EuPd2Si2 (I4/mmm, #139) | r²SCAN (remark: in its own antiferromagnetic order) | net moment: 0.00 μB/atom
olivine-type LiNiPO4 | B3LYP | volume: 10.1 Å³/atom; vs experiment: volume = 9.81 Å³/atom (diffraction)
lacunar spinel GaNb4S8 | HSE06+D3 | energy of formation: -1.17 eV/atom
1T-VSe2 | r2SCAN0 | calculated band gap: 0.00 eV
Tl2Hg3Te4 (C2/c, #15) | r2SCAN+rVV10 | cohesive energy: 2.12 eV per atom
C15 HfCo2 (Fd-3m) | DFT-LDA | volume: 12.5 Å³/atom; vs experiment: volume = 13.68 Å³/atom (diffraction)
Nowotny–Juza LiZnP | vdW-DF2 | volume: 17.1 Å³/atom; vs experiment: volume = 16.08 Å³/atom (diffraction)
B1 SrSe | PET-OMat, harmonic, on a structure that the potential relaxed and DFT didn't | TO phonon at Γ: 127 cm⁻¹; vs experiment: zone-centre TO phonon = 141 cm⁻¹
Be3Al2Si6O18 (P6/mcc) | r2SCAN+D3 | electronic permittivity: 2.42
Co2B (I4/mcm, #140) | r2SCAN-L | volume: 8.7 Å³/atom; vs experiment: volume = 8.85 Å³/atom (diffraction)
rock-salt HfC | RPBE | energy of formation: -0.87 eV/atom; vs experiment: formation enthalpy = -52.3 kcal/mol (298 K)
EuO (Fm-3m, #225) | PBE+D3 | energy of formation: -2.92 eV/atom; vs experiment: formation enthalpy = -589.9 kJ/mol (cubic, 298 K)